GaGeAsTe (space group R3m)
functional: r²SCAN+rVV10
net magnetization: 0.00 μB/atom

Cu2MgHfO4 (space group P2/m)
functional: r2SCAN meta-GGA
ρ_calc: 6.56 g/cc
E_hull (compound itself excluded from the hull): 61 meV/atom
cohesion energy: 5.70 eV per atom

Au2Sb2TeSe (space group P21/c), temperature: 300
functional: Boltzmann equation in PET-MAD, on a structure that the potential relaxed and DFT didn't
off-diagonal fraction κ_OD/κ_L at 300 K (phonon Boltzmann transport, MLFF): 8.62 %
four-phonon scattering rate normalized to the total rate for heat-carrying phonons at 300 K (BTE with MLP force constants): 12.5 %
MLIP-BTE mean free path Λ_50 at 50% thermal conductivity accumulation at 300 K: 22.4 nm
lattice thermal conductivity along the a axis at 300 K from the Boltzmann transport equation with a machine learning interatomic potential: 1.52 W/(m K)
BTE-calculated LTC along the b axis at 300 K using a machine-learning force field (MLFF): 0.63 W/(m K)
MLIP-based BTE lattice thermal conductivity along c at 300 K: 1.81 W/(m K)

TiTa (space group P4/nmm)
functional: r2SCAN meta-GGA
ρ_calc: 10.66 g/cc
E_hull (compound itself excluded from the hull): 76 meV/atom
cohesion energy: 6.25 eV per atom
DOS at E_F: 1.25 per eV per atom

Ba3SiTe5 (space group Pnma)
functional: r²SCAN+rVV10
volume: 37.0 Å³/atom

Ni3CuSi4 (space group Pm)
functional: r2SCAN meta-GGA
room-temperature resistivity: 11.7 uOhm cm

Hf2ON2 (space group P1), (-311) surface
functional: r²SCAN+rVV10
E_surf: 1.76 J/m²

K3La2O4 (space group P-3m1)
functional: r2SCAN meta-GGA
net magnetization: 0.00 μB/atom

ZrTiCN (space group R3m)
functional: r2SCAN meta-GGA
shear elastic modulus: 183 GPa
elastic modulus: 443 GPa
experiment: ZrTiCN (alloy, Fm-3m): Young's modulus = 430 GPa (sound velocity)

bismuthinite (Bi2S3) (space group Pnma), carriers: electrons
functional: HSE06 hybrid DFT
smallest principal electron effective mass (HSE06): 0.56 m_0
effective mass m* of electrons along the axis of largest mass from the HSE06 hybrid functional: 1.02 m_0
electron density-of-states effective mass (HSE06): 0.95 m_0
assured DOS mass m_d* for electrons from HSE06: 0.95 m_0
electron Fermi-surface complexity factor calculated with the HSE06 hybrid functional: 1.7
assured electron complexity factor (HSE06): 1.7

CuPdO2 (space group I4122)
functional: r²SCAN+U
ρ_calc: 7.22 g/cc
E_hull (compound itself excluded from the hull): -25 meV/atom

CaPd (space group Cmcm), (010) surface
functional: DFT (PBEsol)
WF: 2.95 eV

NiAlO2 (space group R-3m), no spin
functional: r²SCAN+U
ρ_calc: 5.10 g/cc
DOS at E_F: 0.122 per eV per atom

HgCdBe2Te4 (space group I-42m)
functional: DD-r²SCANH with spin-orbit coupling
DD-r2SCANH minimum direct gap minus fundamental gap: 0.30 eV

TlSbO2 (space group C2/c)
functional: HSE06 hybrid DFT
computed smallest direct gap: 2.91 eV

chalcopyrite ZnGeN2, temperature: 300
functional: Boltzmann equation in the hybrid HSE06
orientationally averaged κ_ph at T = 300 K from the BTE with HSE06 force constants: 65.50 W/(m K)
lowest principal lattice thermal conductivity κ_lat at T = 300 K with the HSE06 hybrid functional: 62.9 W/(m K)
lattice thermal conductivity anisotropy ratio κ_max/κ_min at 300 K (BTE, HSE06): 1.12
HSE06 mean relative line width of the phonon modes at 300 K from the Peierls-Boltzmann equation: 0.64 %
off-diagonal fraction κ_OD/κ_L at 300 K from phonon Boltzmann transport at the HSE06 level: 0.46 %